DFT results

| Crystal | Space group | System | Functional | Remark | Result | experiment |
|---|---|---|---|---|---|---|
| ilmenite MgSnO3 | - | - | r2SCANh | - | computed bandgap 4.5 eV | MgSnO3 (phase not stated): optical gap 3.38 eV (film, direct allowed, spray-deposited from 1:1 Mg:Sn solution, annealed at 500 C, Tauc plot) |
| Ba6AgO2 | C2/c | - | r2SCAN+rVV10 | - | elongation ratio of the Wulff shape 1.11; flatness of the equilibrium crystal habit 1.03; fraction of the Wulff shape covered by the predominant {hkl} family 17 %; ⟨γ⟩_Wulff 0.389 J/m²; E_f of a 5 nm nanoparticle -1.120 eV/atom; sphericity of the equilibrium crystal shape 0.95 | - |
| TcPdAl2(111) surface | P4/mmm, No. 123 | - | DFT (r2SCAN) | - | work function 4.6 eV | - |
| W7Mo | Im-3m | dilute Sn solute | DFT (r2SCAN) | - | enthalpy of dissolution per Sn atom 1.55 eV; Sn dissolution enthalpy under solute-saturated conditions 1.55 eV; ΔV per Sn atom 3.5 Å³ | - |
| orthorhombic ZnGeN2 | Pna21 | neutral N vacancy, N-rich | DFT (r2SCAN) | - | energy of formation 3.2 eV | - |
| KPbVO4(111) surface | Pnma, No. 62 | - | DFT (r2SCAN) | - | surface energy σ 0.4 J/m² | - |
| TlCa8Cr7F40 | P-1, No. 2 | - | r2SCAN+U | - | E_form -3.5 eV/atom | - |
| Ni5ZrO4(BO3)2 | Pmc21, No. 26 | - | DFT (r2SCAN) | the magnetic order is undecided | magnetic moment per atom 0.1 μ_B/atom | - |
| Zn7In8Al8SnO32(001) surface | Fmm2, No. 42 | - | DFT (r2SCAN) | may be polar | surface energy σ 1.2 J/m² | - |
| YMn2Si2 | I4/mmm, No. 139 | - | DFT (r2SCAN) | - | volume per atom 16 Å³ per atom | - |
| Ni2V4O9 | Cc | neutral Ni vacancy | r2SCAN+U | - | total magnetic moment difference (cell with one vacancy minus perfect cell) 0.00 μ_B | - |
| fcc Pt | - | spin polarization neglected | DFT (r2SCAN) | - | density ρ 21.18 g cm⁻³; E_coh per atom 5.65 eV/atom | Pt (Fm-3m): cohesive energy 5.6 eV per atom (heat of sublimation); Pt (cubic, Fm-3m): density 21.4 g/cm³ |
| cinnabar-type HgSe | P3221, No. 154 | point defect V_Hg (q = 0), Hg-rich | r2SCAN+rVV10 | - | energy of formation 2.3 eV | - |
| HgCdSeS | R3m, No. 160 | - | r2SCAN+rVV10 | - | modulus of rigidity (G) 14 GPa; Young's modulus E 39 GPa | - |
| Ti3TaC2N2 | R-3m, No. 166 | - | DFT (r2SCAN) | - | bulk modulus 295 GPa | - |
| Mg2CdSeS2 | Cmc21, No. 36 | point defect O_i | r2SCAN+rVV10, against HSE06's band edges | - | position of the defect's donor level below E_CBM 2.83 eV; acceptor level above the VBM 2.47 eV; trap depth of the deepest defect level, relative to the nearest band edge 0.97 eV | - |
| Y3Cu11 | Immm | (011) surface | DFT (r2SCAN) | - | adsorption energy of the undissociated CH4 molecule with the r²SCAN meta-GGA -0.17 eV | - |
| LiPdSi | P63/mmc, No. 194 | - | DFT (r2SCAN) | - | density ρ 5.75 g cm⁻³; energy relative to the most stable decomposition products 42 meV per atom; E_coh per atom 3.98 eV/atom; density of states at the Fermi energy 0.29 per eV per atom | - |
| Ti4BeN2(131) surface | Cmcm, No. 63 | - | DFT (r2SCAN) | - | surface energy σ 2.4 J/m² | - |
| Co5Ga3 | Cmmm, No. 65 | - | DFT (r2SCAN) | - | modulus of rigidity (G) 90 GPa; Young's modulus E 234 GPa | - |
| In3VO6 | Ia-3, No. 206 | element: O | r2SCAN+U | - | surface oxygen vacancy formation energy 3.59 eV | - |
| Rb2NiAs2 | Cmcm, No. 63 | point defect V_Ni (q = 0) | DFT (r2SCAN) | - | total magnetic moment difference (cell with one vacancy minus perfect cell) 0.00 μ_B | - |
| Ca2Ga2O2Se3 | P-3m1 | - | DFT (r2SCAN) | - | magnetic moment per atom 0.0 μ_B/atom | - |
| PdHf7Zr8O32 | P1, No. 1 | - | DFT (r2SCAN) | - | density ρ 7.96 g cm⁻³; energy relative to the most stable decomposition products 38 meV per atom; E_coh per atom 7.38 eV/atom | - |
| Nb2Cu3Ga | P63/mmc | - | DFT (r2SCAN) | - | density ρ 8.83 g cm⁻³; energy relative to the most stable decomposition products 65 meV per atom; E_coh per atom 4.68 eV/atom; density of states at the Fermi energy 0.89 per eV per atom | - |
| Tl2Sn2S5 | C2/c, No. 15 | - | r2SCAN+rVV10 | - | volume per atom 26 Å³ per atom | volume 25.97 Å³/atom (diffraction) |
| KZnSb(11-20) surface | P63/mmc, No. 194 | - | DFT (r2SCAN) | - | surface energy σ 0.5 J/m² | - |
| Zr2AgIn | P4/mmm, No. 123 | - | DFT (r2SCAN) | - | magnetic moment per atom 0.0 μ_B/atom | - |
| Ho3Ge4Si | P-62c | - | DFT (r2SCAN) | - | volume per atom 21 Å³ per atom | - |
| BaCuGa | P213, No. 198 | - | DFT (r2SCAN) | - | volume per atom 26 Å³ per atom | - |
| BaTa4O6 | P4/mmm, No. 123 | - | DFT (r2SCAN) | - | magnetic moment per atom 0.0 μ_B/atom | - |
| Cd2Si2AsP3 | C2 | - | r2SCAN+rVV10 | - | density ρ 4.30 g cm⁻³; energy relative to the most stable decomposition products 3 meV per atom; E_coh per atom 3.50 eV/atom | - |